SiC (No. 166) / DFT-LDA / V/N 10.8 A^3/atom [measured: SiC (R3m): volume 10.33 Å³/atom (diffraction)]
PbF₂ (No. 225) / RPBE / V/N 18.3 A^3/atom [measured: volume 17.38 Å³/atom (diffraction)]
ordered Ge₀.₅Si₀.₅S₂ (No. 82) / DFT (PBEsol) / V/N 22.5 A^3/atom
PbGeAs₂ (No. 160) / PBE+D3(BJ) / V/N 30.0 A^3/atom
Mg7Dy13Co4 (R3m) / DFT (PBE) / V/N 25.2 A^3/atom
FeCoB2 (Amm2), +1% uniaxial strain along [100] / DFT (PBE) / V/N 7.9 A^3/atom
AgLiTa₂S₆ (No. 65), at 1.5 GPa / rev-vdW-DF2 / V/N 19.7 A^3/atom
HfTa₂ (No. 227) / r2SCAN meta-GGA / V/N 19.8 A^3/atom
Zn₃S₂Se (No. 156), +1.5% biaxial strain in the (0001) plane / DFT (PBEsol) / V/N 20.6 A^3/atom
Pt / DFT (PBE) / V/N 15.6 A^3/atom [measured: volume 15.09 Å³/atom (diffraction)]
Na2PdI6 (I4/mmm) / r2SCAN meta-GGA / V/N 37.1 A^3/atom
ordered CoGe₀.₅Si₀.₅ (No. 4), -1% uniaxial strain along [010] / DFT (PBE) / V/N 11.6 A^3/atom
SnGeSeTe (No. 6), at 0.5 GPa / rev-vdW-DF2 / V/N 27.4 A^3/atom
FePdB₂ (No. 26) / DFT (PBE) / V/N 9.2 A^3/atom
PtCu₅ (No. 123) / DFT (PBEsol) / V/N 12.0 A^3/atom
rock salt ZrN, +1.5% uniaxial strain along [001] / optB88-vdW / V/N 12.4 A^3/atom [measured: unstrained ZrN (Fm-3m): volume 11.99 Å³/atom (diffraction)]
NbWCo6 (P-6m2) / DFT-LDA / V/N 11.1 A^3/atom
PbHgSe₂ (No. 123), at 1.5 GPa / DFT (PBE) / V/N 26.5 A^3/atom
Bi₅As₃ (No. 160) / DFT (PBE) / V/N 31.7 A^3/atom
NiCu₂Zn (No. 123) / DFT (PBEsol) / V/N 11.4 A^3/atom [measured: volume 12.01 Å³/atom (diffraction)]
CdZnSeTe (R3m), +1.2% biaxial strain in the (10-10) plane / DFT-LDA / V/N 27.3 A^3/atom
GaSb / DFT-LDA / V/N 27.6 A^3/atom
In₂Ga₂Sb₃P (No. 160) / PET-OMAD-S (machine-learned potential) / V/N 29.1 A^3/atom
ordered CdS₀.₅Te₀.₅ (No. 160) / PET-OMat-S (machine-learned potential) / V/N 31.0 A^3/atom